Crystal & Space group & Case & Method & Remark & Result & observed \\
\hline
PtNiGeSi & P21/m & -2.25% biaxial strain in the (100) plane & DFT (PBE) & - & lattice constant a 5.631 Å; lattice constant b 3.472 Å; lattice constant c 5.860 Å; density 10.28 g/cm³; mean distance to the nearest neighbour 2.352 Å; shortest distance from Si to its first shell of neighbours 2.281 Å & - \\
WVSe2Te2 & P-6m2 & - & rev-vdW-DF2 & - & volume 22.7 Å³/atom & - \\
Hf2ZrC2N & P3m1 & -1.2% biaxial strain in the (0001) plane & DFT (PBE) & - & volume 12.2 Å³/atom & - \\
molybdenum (Mo) & Im-3m & - & DFT (PBEsol) & - & density of states within about 0.2 eV of the Fermi level 0.619 states/eV per atom; mean Fermi velocity 8.044 10⁵ m/s; shear modulus (Hill average) 129.2 GPa; Young's modulus (Hill average) 335.8 GPa; elastic constant C11 497.0 GPa; elastic constant C12 171.6 GPa & shear modulus 125.6 GPa, Young's modulus 325 GPa (293 K), C11 460 GPa (bcc), C12 176 GPa (single crystal, 293 K, ultrasonic) \\
CoAl3 & Pm-3m & - & DFT (r2SCAN) & - & volume 13.3 Å³/atom & - \\
zinc metal (Zn) & Fmmm & - & optB88-vdW & - & elastic Debye temperature 201.6 K & Zn (P63/mmc): Debye temperature 327 K (low-temperature value) \\
Ca3Pb & Pm-3m & - & DFT (r2SCAN) & doubtful: the average over energy may be far from the value at the Fermi level itself, and can even change the other way & density of states within about 0.2 eV of the Fermi level 0.392 states/eV per atom; mean Fermi velocity 1.500 10⁵ m/s & - \\
InAl3N4 & Pm & +3% biaxial strain in the (001) plane & DFT (PBE) & - & longest distance from Al to its first shell of neighbours 2.002 Å; strain normal to the (001) plane -1.879 % & - \\
Al2ScInN4 & P2/m & - & MACE-MPA-0 (machine-learned potential) & - & lowest optical phonon at the zone centre (negative if imaginary) 127.8 cm⁻¹ & - \\
aluminium antimonide (AlSb) & F-43m & -2.4% uniaxial strain along [110] & DFT (r2SCAN) & - & lowest optical phonon at the zone centre (negative if imaginary) 315.0 cm⁻¹; mean electronic relative permittivity 10.16 & unstrained AlSb (cubic, F-43m): electronic permittivity 10.24 \\
Ge2SiN4 & Pm & - & PW91 & doubtful & hole mass (harmonic mean over directions) 1.440 m_e & - \\
ScBN2 & Cm & - & DFT (PBE) & - & formation energy -0.69 eV/atom & - \\
Sc2AgCu & P4mm & on the lattice of Ti2AgCu & revTPSS & - & density of states within about 0.2 eV of the Fermi level 0.919 states/eV per atom; mean Fermi velocity 1.756 10⁵ m/s & - \\
Ba2MgCl4I2 & I4/mmm & at 1.5 GPa & DFT (PBEsol) & - & lattice constant a 7.732 Å; lattice constant c 10.27 Å; density 3.756 g/cm³; mean distance to the nearest neighbour 2.639 Å; shortest distance from Mg to its first shell of neighbours 2.349 Å; longest distance from Mg to its first shell of neighbours 2.349 Å & - \\
GeBi2Ga2Te7 & P-3m1 & - & DFT (r2SCAN) & doubtful: it includes the strain energy of another functional's geometry & formation energy -0.16 eV/atom & - \\
SnSiO4 & Cc & -1.2% uniaxial strain along [010] & DFT (r2SCAN) & - & energy relative to the unstrained cell 0.558 meV/atom; uniaxial stress, positive in tension -0.575 GPa & - \\
CoPdSi2 & P4/mmm & - & DFT (PBE) & - & density of states within about 0.2 eV of the Fermi level 0.642 states/eV per atom; mean Fermi velocity 4.339 10⁵ m/s & - \\
Al4P2AsSb & Pmm2 & -1.5% uniaxial strain along [001] & SevenNet-0 (machine-learned potential) & - & energy relative to the unstrained cell 1.080 meV/atom; uniaxial stress, positive in tension -0.960 GPa & - \\
Pd8Ge3Si & P-6m2 & - & LAK & doubtful: it includes the strain energy of another functional's geometry & formation energy -0.29 eV/atom & - \\
Ga2Al2N3As & Cm & - & DFT (LDA) & - & density of states within about 0.2 eV of the Fermi level 0.050 states/eV per atom & - \\
VAlN & P4/nmm & - & DFT (r2SCAN) & - & calculated band gap 0.00 eV & - \\
ZrPbS & P4/nmm & at 0.5 GPa & optB88-vdW & doubtful & density of states at the Fermi level 0.368 states/eV per atom & - \\
MgSiO3 & R3c & - & DFT (PBEsol) & - & electron effective mass 0.43 m_e & - \\
B2 AgCd & - & - & DFT (PBE) & - & volume 19.5 Å³/atom & volume 18.46 Å³/atom (diffraction) \\
WGeSi & I4mm & -3% biaxial strain in the (001) plane & PET-MAD-S 1.6 (machine-learned potential) & - & energy relative to the unstrained cell 35.74 meV/atom; mean in-plane stress, positive in tension -14.56 GPa & - \\
CrNbN2 & R-3m & - & SevenNet-l3i5 (machine-learned potential) & - & bulk modulus 225 GPa & - \\
Eu2PrAlO5 & Cmc21 & - & PBE+U & - & lattice constant a 7.629 Å; lattice constant b 13.13 Å; lattice constant c 5.838 Å & - \\
NbWMo2S8 & P-6m2 & - & PBE+D3(BJ) & - & density 5.706 g/cm³; mean distance to the nearest neighbour 2.417 Å; lattice constant a 3.186 Å; lattice constant c 24.00 Å; mean distance from the Nb site to its 6 nearest neighbours 2.441 Å & - \\
SiAsCl & Ima2 & at 1.5 GPa & PBE+D3(BJ) & - & calculated band gap 0.78 eV & - \\
alpha-tin(II) oxide & P4/nmm & - & vdW-DF-cx & - & energy relative to the Pmn21 structure -81.04 meV/atom & - \\
CdZnSn & P-6m2 & at 8 GPa & PET-OMat-S (machine-learned potential) & - & volume 20.0 Å³/atom & - \\
MgY2Te4 & P-6m2 & +1% biaxial strain in the (0001) plane & HSE06@PBE & - & calculated smallest direct gap 1.946 eV & - \\